Crystal; Space group; Case; Functional; Enthalpy of formation [eV atom⁻¹]; experiment
EuPtCd₂Ge; I4mm; -; r2SCAN meta-GGA; -0.58; -
RbTiF₅; P2₁; -; r²SCAN+U; -3.56; -
TbPtSi; P6₃/mmc; -; GGA-PBE; -1.14; -
Sr₃Co₂O₆; Immm; -; r2SCAN meta-GGA; -2.26; -
AgBiTeSe; R3m; -; HSE06 hybrid DFT; -0.25; -
TlCu2Te2; I4/mmm; -; r2SCAN meta-GGA; -0.20; formation enthalpy -92 kJ/mol (298 K, EMF)
Yb₂PtS₄; Cmmm; -; r2SCAN meta-GGA; -1.55; -
CsAgI₂; P4/nmm; -; HSE06 hybrid DFT; -1.05; -
ordered Cd₀.₅Zn₀.₅Te; I-42d; -; r2SCAN meta-GGA; -0.57; -
double perovskite Ba₂TmOsO₆; -; -; r2SCAN meta-GGA; -2.82; -
TlBiSeBr₂; Pnma; -; r²SCAN+rVV10; -0.78; -
TlCdCl₃; Pnma; -; r²SCAN+rVV10; -1.38; -
SrNpS₂; R-3m; -; r2SCAN meta-GGA; -2.17; -
Tl₃CdSbO₄; P-1; -; r²SCAN+rVV10; -0.93; -
AgNO₂; Imm2; -; optB86b-vdW; -0.20; formation enthalpy -45 kJ/mol (orthorhombic, 298 K)
Hf₂BSe MAX phase; -; -; GGA-PBE; -1.04; -
K₃SbS₄; I-43m; -; HSEsol; -0.98; -
BaPtO₃; Pm-3m; -; HSE06 hybrid DFT; -1.30; -
MgTi(BO₃)₂; R-3; -; r²SCANh; -2.94; -
NaAuSe₂; P2₁/c; -; GGA-PBE; -0.52; -
Fe₅Si₂P; I4/mcm; -; r2SCAN meta-GGA; -0.12; -
NbCuAl; Amm2; -; r2SCAN meta-GGA; -0.33; -
RhBC₃N₃; C2/m; no spin; r2SCAN meta-GGA; 0.17; -
CdSeO₃·H₂O; Ama2; -; r²SCAN+D4; -1.11; -
LiNiO₂; P2/c; -; PBE+U; -1.41; LiNiO2 (R-3m): formation enthalpy -593.2 kJ/mol, or -1.537 eV/atom (powder, 298 K, high-temperature oxide melt drop solution calorimetry)
Li₂NiF₄; Imma; -; r²SCAN+U; -2.80; -
RbCr(SO₄)₂; P-3; -; r²SCAN+U; -1.93; -
CoMo(OH)₆; P1; -; r²SCAN+U+rVV10; -1.27; -
Cu₃FeS₄; I-42m; -; r2SCAN meta-GGA; -0.41; -
YCu₃Te₃; R-3; -; r2SCAN meta-GGA; -0.61; -
Zr₄CoNi; I422; -; r2SCAN meta-GGA; -0.23; -
Zr6Ti7B16; P-3m1; -; r2SCAN meta-GGA; -0.88; -